First-principles data

crystal; symmetry; functional; remark; formation energy per atom [eV per atom]; observed
Al4Se3S; P3m1; DFT (LDA); -; -0.78; -
Ge2BiGaTe5; P3m1; DFT (LDA); -; -0.13; -
Pb2SSe; R-3m, no. 166; rSCAN; doubtful: it includes the strain energy of another functional's geometry; -0.67; -
TiTa2NbO8; Immm, no. 71; DFT-r2SCAN; doubtful: it includes the strain energy of another functional's geometry; -2.97; -
AlTaO4 (aluminium tantalate); C2/m, no. 12; MACE-MPA-0 (machine-learned potential); -; -3.11; -
Sn5Si7; Cm, no. 8; DFT-PBEsol; -; 0.12; -
SrFeCO2; P4/mmm, no. 123; r²SCAN+rVV10; doubtful: it includes the strain energy of another functional's geometry; -1.02; -
Ti2WGe6; C222, no. 21; r²SCAN+rVV10; doubtful: it includes the strain energy of another functional's geometry; -0.26; -
Hf4Al2CO; P-3m1, no. 164; DFT-PBEsol; -; -1.05; -
VFe5Sn2Ge2; Cm, no. 8; MACE-MPA-0 (machine-learned potential); -; -0.04; -
PbInNH2; P-6m2, no. 187; TPSS; doubtful: it includes the strain energy of another functional's geometry; 0.62; -
LuNiTl4; Cmcm, no. 63; DFT-PBE; -; 0.02; -
CaCdBiF; P4/nmm, no. 129; DFT-r2SCAN; -; -1.77; -
Ni2GeBi; Amm2, no. 38; DFT-PBE; -; -0.06; -
TiZrO4; R-3m; PW91; -; -3.27; TiZrO4 (orthorhombic alpha-PbO2 type, disordered, Pbcn): formation enthalpy = -2015 kJ/mol (powder, 298 K, oxide-melt solution calorimetry with tabulated oxide enthalpies)
Hg2STe; R-3m, no. 166; DFT-PBE; doubtful; 0.05; -
La2CoVS6; P4/mmm, no. 123; MACE-MPA-0 (machine-learned potential); -; -1.15; -
Ta5MoN6; P-6m2, no. 187; PET-OMat-S (machine-learned potential); -; -1.05; -
TaNb2C3; P2/m; PET-OMat-S (machine-learned potential); -; -0.56; -
Hf2NbTi3C6; C2/m; MACE-MPA-0 (machine-learned potential); -; -0.86; -
GeSiO4; C222_1, no. 20; WC; doubtful: it includes the strain energy of another functional's geometry; -2.17; -
Na6ZnS4; P6_3mc, no. 186; r²SCAN+D3(BJ); doubtful: it includes the strain energy of another functional's geometry; -1.32; -
B11 ZrAg; -; DFT-PBEsol; -; -0.16; -
Rb6GaAlO6; Cm, no. 8; SevenNet-l3i5 (machine-learned potential); -; -1.73; -